{"compound": "chalcopyrite ZnSiP2", "space_group": "I-42d", "method": "vdW-DF3-opt2", "computed band gap [eV]": 1.3, "expt.": "band gap = 2.07 eV (chalcopyrite)"}
{"compound": "C15 CePt2", "method": "r²SCAN0", "spin moment of Ce [μB]": 1.01}
{"compound": "L12 CrPt3", "method": "GGA-PBE", "volume [Å³/atom]": 15, "expt.": "volume = 14.52 Å³/atom (diffraction)"}
{"compound": "ZnSb2O6", "space_group": "P42/mnm, no. 136", "method": "B3LYP", "lattice constant a [Å]": 4.726, "lattice constant c [Å]": 9.355, "expt.": "a = 4.66, c = 9.24 Å (tetragonal)"}
{"compound": "cubic Laves phase CaAl2", "method": "r²SCAN", "cohesive energy [eV per atom]": 3.46}
{"compound": "LuCo3B2", "space_group": "P6/mmm, no. 191", "method": "LAK", "volume [Å³/atom]": 11, "expt.": "volume = 10.77 Å³/atom (diffraction)"}
{"compound": "inverse perovskite LiBaF3", "method": "r²SCANh", "formation energy [eV/atom]": -3.8}
{"compound": "zinc-blende CdS", "method": "BLYP", "isotropic shear modulus [GPa]": 17.8, "isotropic Young's modulus [GPa]": 47.5, "isotropic Poisson's ratio": 0.329, "elastic constant C11 [GPa]": 60.2, "elastic constant C12 [GPa]": 39.4, "elastic constant C13 [GPa]": 39.4, "expt.": "CdS (P63mc): shear modulus = 15 GPa; CdS (hexagonal, P63mc): Young's modulus = 42 GPa (polycrystal, 293 K), Poisson's ratio = 0.38 (polycrystal, 293 K)"}
{"compound": "NaInO2", "space_group": "R-3m, no. 166", "method": "MS2", "lattice constant a [Å]": 3.236, "lattice constant c [Å]": 16.320, "expt.": "a = 3.235 Å (rhombohedral delafossite, hexagonal setting)"}
{"compound": "RbBO2", "space_group": "R-3c, no. 167", "method": "PET-OMATPES (a learned potential that was trained on r²SCAN), at its own relaxed structure and not DFT's", "volume [Å³/atom]": 16, "expt.": "volume = 16.12 Å³/atom (293 K, diffraction)"}
{"compound": "Cs2TeI6", "space_group": "Fm-3m", "method": "vdW-DF-cx", "lattice constant a [Å]": 11.621, "expt.": "a = 11.589 Å (10 K, time-of-flight neutron powder diffraction)"}
{"compound": "wolframite-type MnMoO4", "method": "r²SCAN+U", "computed least direct gap [eV]": 1.91}
{"compound": "perovskite KCuF3", "space_group": "I4/mcm, no. 140", "method": "rev-vdW-DF2", "lattice constant a [Å]": 5.834, "lattice constant c [Å]": 7.897, "expt.": "a = 5.857, c = 7.849 Å"}
{"compound": "PrB6", "space_group": "Pm-3m", "method": "GGA-PBE", "lattice constant a [Å]": 4.146, "expt.": "a = 4.148 Å (cubic)"}
{"compound": "V2CAs", "space_group": "P63/mmc", "method": "RPBE", "magnetic moment [μB/atom]": 0.0}
{"compound": "NiPS3", "space_group": "C2/m", "method": "revPBE", "remark": "it relaxed far from the starting structure", "volume [Å³/atom]": 27}
{"compound": "BaZnOS", "space_group": "Cmcm", "system": "on the r2SCAN structure", "method": "G0W0 from r²SCAN, plus r²SCAN's shift by spin-orbit coupling", "computed least direct gap [eV]": 4.19}
{"compound": "trigonal Te", "space_group": "P3121", "system": "on the r2SCAN+rVV10 structure", "method": "HSE", "computed band gap [eV]": 0.6, "expt.": "band gap = 0.33 eV"}
{"compound": "TiBr2", "space_group": "P-3m1, no. 164", "method": "SCAN", "formation energy [eV/atom]": -1.4, "expt.": "formation enthalpy = -402 kJ/mol (298 K)"}
{"compound": "wurtzite-derived ZnSiN2", "method": "r²SCAN", "formation energy [eV/atom]": -1.0}
{"compound": "AlB2-type MnB2", "method": "r²SCAN+D4", "remark": "in its own antiferromagnetic order", "magnetic moment [μB/atom]": 0.0, "expt.": "saturation moment per atom = 0.19 μB (per Mn atom, corrected for Mn3B4 impurity)"}
{"compound": "LiClO4", "space_group": "Pnma, no. 62", "method": "BEEF-vdW", "volume [Å³/atom]": 13, "expt.": "volume = 12.05 Å³/atom (diffraction)"}
{"compound": "tetragonal BaWO4", "method": "PBE0", "remark": "of the electrons alone, at long wavelengths", "refractive index": 1.77, "birefringence": 0.00244, "expt.": "refractive index = 1.84"}
{"compound": "orthoferrite SmFeO3", "method": "PBE+D3", "lattice constant a [Å]": 5.665, "lattice constant b [Å]": 7.676, "lattice constant c [Å]": 5.357, "expt.": "a = 5.599 Å (301 K, synchrotron powder XRD, on the paper's own axes)"}